Computed values

copper tin antimonide (CuSnSb₂) in I4̄2d; PET-OMAD-S (machine-learned potential); volume 29.0 Å³ per atom
lanthanum indium mercury sulfide (LaInHgS₃) in Cmcm, +1% uniaxial strain along [100], other dimensions held; HSE06; calculated band gap 1.33 eV
PtGeS in Pca2₁; MACE-MPA-0 (machine-learned potential); shear modulus (Hill average) 67.38 GPa; Young's modulus (Hill average) 176.6 GPa; Poisson's ratio (Hill average) 0.311; longitudinal speed of sound in a polycrystal 5.084 km/s; transverse speed of sound in a polycrystal 2.665 km/s; elastic Debye temperature 341.9 K
lithium silver indium selenide (LiAgIn₂Se₄) in I4̄, +2% biaxial strain in the (100) plane; AM05; electron effective mass 0.13 electron masses
anatase TiO₂ in I4₁/amd; vdW-DF-C09; formation energy -3.37 eV per atom; vs measured: formation enthalpy -941.4 kJ/mol, or -3.252 eV/atom (anatase, 298 K)
wurtzite-derived BeSiN₂, -0.75% biaxial strain in the (001) plane; HSE06; electron effective mass 0.45 electron masses
LaRu₂GeSi in I4mm; r²SCAN; calculated band gap 0.00 eV
ordered Ga₀.₇₅Al₀.₂₅Se₀.₇₅S₀.₂₅ in P3m1, at 1.5 GPa; r2SCAN+D3(BJ); onset of strong absorption (10 per μm) 3.181 eV; reflectance at 589 nm 24.08 %; refractive index at 589 nm 2.926; extinction coefficient at 589 nm 0.056; refractive index at 193 nm 2.002; extinction coefficient at 193 nm 2.320
ordered Sn₀.₅Ge₀.₅Bi₂Se₄, atomically thin sheet, +4% biaxial strain in its plane; rev-vdW-DF2 (remark: doubtful); work function 5.99 eV
lead tungsten titanium oxide (Pb₂WTiO₆) in C2/m; PBEsol; bulk modulus 195 GPa
AuS₂Cl in C222₁; SCAN+rVV10; hole mass (harmonic mean over directions) 0.741 m_e
intermetallic CoNiCuAl₂ in P3m1, at 3 GPa; PET-OMat-S (machine-learned potential); volume 13.0 Å³ per atom
B20-type RhGe; PBEsol; formation energy -0.56 eV per atom; vs measured: RhGe (Pnma): formation enthalpy -110 kJ/mol (by direct synthesis calorimetry)
intermetallic Ta₂Mn₃Al in Cmmm, +1.2% biaxial strain in the (001) plane; r²SCAN; magnetic moment 0.31 μB per atom
lanthanum cobalt hydride (LaCoH₆) in R3̄m; PET-OMat-S (machine-learned potential); volume 8.4 Å³ per atom
Ca2CdTe3 in Immm; PBEsol; volume 30.1 Å³ per atom
intermetallic Ni₇AgIn₄ in Imm2, at 5 GPa; PBEsol; density of states within about 0.4 eV of the Fermi level 0.669 states/eV per atom
iron silicide (Fe₃Si₄) in C2/m, spins ferromagnetic; BEEF-vdW; density of states within about 0.4 eV of the Fermi level 0.727 states/eV per atom; spin polarisation near the Fermi level -14.71 %; largest spin moment on one atom 1.349 μB
intermetallic RuCo₄NiAl₂ in R3̄m; PET-OMat-S (machine-learned potential); lowest optical phonon at the zone centre (negative if imaginary) 112.4 cm⁻¹
indium hafnium lead telluride (In₄Hf₃PbTe₄) in Pm; BEEF-vdW (remark: doubtful: it includes the strain energy of another functional's geometry); formation energy 0.06 eV per atom
intermetallic Cr₃Fe in Cmcm, -1.6% biaxial strain in the (001) plane; MEAM (force field); energy relative to the unstrained cell 7.428 meV/atom; mean in-plane stress, positive in tension -6.512 GPa
intermetallic VWIr₁₀ in Imm2; PET-OMat-S (machine-learned potential); bulk modulus 339 GPa
MnCo2Al in Fm-3m, -1.5% biaxial strain in the (001) plane; PBEsol; magnetic moment 1.00 μB per atom; vs measured: unstrained MnCo2Al (Fm-3m): saturation moment per atom 0.99 μB (polycrystal, 5 K, SQUID magnetometry)
titanium zirconium molybdenum selenide (Ti₂ZrMoSe₈) in C2/m; HSE06 (remark: doubtful: it includes the strain energy of another functional's geometry); formation energy -1.11 eV per atom